Computed values

When Sr2Ir2AlSi (space group P4mm) (biaxially strained by -4.5% in the (001) plane, cell otherwise fixed) is calculated with SCAN, the density of states N(E) averaged over approximately EF ± 0.2 eV is 0.572 states/eV per atom, the strain energy is 71.11 meV per atom and the average in-plane stress (σxx + σyy)/2 (tensile > 0) is -11.50 GPa. When InAuNiSn (space group P3m1) is calculated with HSEsol+SOC, the density of states N(E) averaged over approximately EF ± 0.2 eV is 0.379 states/eV per atom and the mean Fermi speed is 9.897 10⁵ m/s. When AgLaCuGa2 (space group I-4m2) (lattice fixed to that of MgLaCuGa2) is calculated with r2SCAN, the density of states N(E) averaged over approximately EF ± 0.2 eV is 0.685 states/eV per atom, the polarization-averaged intraband plasma energy is 5.003 eV, the ħω_p,ab is 4.817 eV, the intraband plasma energy for polarisation parallel to the c axis is 5.355 eV, the (ρλ)_avg over directions is 12.50 10⁻¹⁶ Ω m² and the in-plane ρλ product is 13.15 10⁻¹⁶ Ω m². We ran r2SCAN on Nb2TaMo3 (space group P4mm) and found that its density of states N(E) averaged over approximately EF ± 0.2 eV is 0.622 states/eV per atom, its polarization-averaged intraband plasma energy is 6.970 eV, its ħω_p,ab is 7.460 eV, its intraband plasma energy for polarisation parallel to the c axis is 5.870 eV, its (ρλ)_avg over directions is 7.831 10⁻¹⁶ Ω m² and its in-plane ρλ product is 6.855 10⁻¹⁶ Ω m². When TiNbSb (space group I4mm) is calculated with PBEsol, the density of states N(E) averaged over approximately EF ± 0.2 eV is 0.621 states/eV per atom, the mean Fermi speed is 3.703 10⁵ m/s, the Voigt–Reuss–Hill shear modulus is 82.40 GPa, the Young's modulus (Voigt–Reuss–Hill average) is 209.0 GPa, the elastic constant C11 is 230.8 GPa and the elastic constant C12 is 110.4 GPa. When orthorhombic ruthenium diboride (+1% biaxial strain parallel to (010)) is calculated with TPSS, the density of states N(E) averaged over approximately EF ± 0.2 eV is 0.219 states/eV per atom. We ran N12 on La2AsTe (space group P4/mmm) and found that its density of states N(E) averaged over approximately EF ± 0.2 eV is 0.523 states/eV per atom, its mean Fermi speed is 5.037 10⁵ m/s, its Voigt–Reuss–Hill shear modulus is 33.14 GPa, its Young's modulus (Voigt–Reuss–Hill average) is 84.42 GPa, its elastic constant C11 is 105.5 GPa and its elastic constant C12 is 66.16 GPa. We ran PBEsol on HfRuCoAl (space group F-43m) and found that its density of states N(E) averaged over approximately EF ± 0.2 eV is 0.113 states/eV per atom, its Voigt–Reuss–Hill shear modulus is 108.2 GPa, its Young's modulus (Voigt–Reuss–Hill average) is 275.7 GPa, its elastic constant C11 is 357.2 GPa, its elastic constant C12 is 126.8 GPa and its elastic constant C44 is 103.7 GPa. In experiments on unstrained SrMnGe (P4/nmm), the ordered moment is 3.29 μB (for Mn, at a low temperature, by neutron diffraction). We ran AM05 on SrMnGe (space group P4/nmm) ([001] axis strained uniaxially by -2%) and found that its density of states N(E) averaged over approximately EF ± 0.2 eV is 0.658 states/eV per atom, its near-EF spin polarization is -35.05 % and its maximum local spin moment is 2.239 μ_B. When CaZnAuAl (space group Cmc2_1) is calculated with HSEsol, the density of states N(E) averaged over approximately EF ± 0.2 eV is 0.405 states/eV per atom. We ran LDA on GeSiC (space group P3m1) (P = 6 GPa) and found that its density of states N(E) averaged over approximately EF ± 0.2 eV is 0.183 states/eV per atom. We ran rev-vdW-DF2 on WCrSi2C4 (space group P3m1) (lattice fixed to that of WMoSi2C4) and found that its density of states N(E) averaged over approximately EF ± 0.2 eV is 0.417 states/eV per atom, its near-EF spin polarization is 6.55 % and its maximum local spin moment is 1.856 μ_B. When In2Si (space group I4/mcm) (lattice fixed to that of In2Al) is calculated with r²SCAN+D3(BJ)-ATM, the density of states N(E) averaged over approximately EF ± 0.2 eV is 0.386 states/eV per atom. We ran LDA on Heusler MgNi2In and found that its density of states N(E) averaged over approximately EF ± 0.2 eV is 0.589 states/eV per atom and its mean Fermi speed is 5.811 10⁵ m/s. When ordered Al0.5Ga0.5 (space group P-6m2) (lattice fixed to that of MgGa) is calculated with r2SCAN, the density of states N(E) averaged over approximately EF ± 0.2 eV is 0.414 states/eV per atom and the mean Fermi speed is 15.27 10⁵ m/s. When ordered In2S0.5Se1.5Te (space group R3m) is calculated with rVV10, the density of states N(E) averaged over approximately EF ± 0.2 eV is 0.272 states/eV per atom.